When trigonal Mg3Au [P31m] is calculated with optB88-vdW, the electronic DOS in a window of about ±0.4 eV centered on the Fermi energy is 0.280 states/eV per atom.

When trigonal Na2LiCoH6 [P-3m1] is calculated with DFT-PBEsol, the frequency of the lowest Γ-point optical mode (negative values denote imaginary frequencies) is 140.5 cm-1.

We ran r²SCAN+D3(BJ) on neutral S(Ga) in trigonal Mg2Ga2S5 [P-3m1] (pure-element reservoirs, 36-atom supercell) and found that its E_f is 3.92 eV.

We ran DFT-r2SCAN on Ta5Ti3Si8 [Cm] and found that its average distance d_avg from Ti to the 7 nearest atoms is 2.620 angstrom and its average distance d_avg from Ta to the 7 nearest atoms is 2.634 angstrom.

We ran r²SCAN+D3(BJ) on a neutral H interstitial in RhPt2 [I4/mmm] (27-atom cell, Pt-rich) and found that its E_f is 0.68 eV.

When ZrSHBr [R3m] is calculated with DFT (LDA), the electron effective mass is 0.81 m_0.

We ran vdW-DF-C09 on neutral v(Nb) in rhombohedral ZnNbF6 [R-3] (32 atoms/cell) and found that its electronic DOS in a window of about ±0.4 eV centered on the Fermi energy is 0.749 states/eV per atom.

We ran DFT-PBEsol on hexagonal HfCoSn [P-62c] and found that its lattice parameter a is 7.029 angstrom and its c is 7.054 angstrom. In the lab, it shows a = 7.131, c = 7.054 Å (single crystal, single-crystal X-ray diffraction).

When InGa3 [P4mm] is calculated with MS0, the electronic DOS in a window of about ±0.4 eV centered on the Fermi energy is 0.370 states/eV per atom.

We ran DFT (LDA) on trigonal Mg2HgZn5S8 [P3m1] and found that its calculated largest gap near E_F is 0.975 eV and its calculated highest occupied to lowest unoccupied eigenvalue gap is 0.975 eV.

We ran DFT-PBEsol on the (0001) surface of TiMo4 [R-3m] (18.1 Å film) and found that its E_surf is 3.12 J m⁻².

We ran PBEsol+DMFT on Sn(Ge) in tetragonal MnGaGe [P4/nmm] (substituted fraction x = 1/8) and found that its maximum long-time d-shell magnetic moment in the paramagnetic phase is 2.607 Bohr magnetons and its largest unscreened (instantaneous) d-shell local moment is 3.027 Bohr magnetons.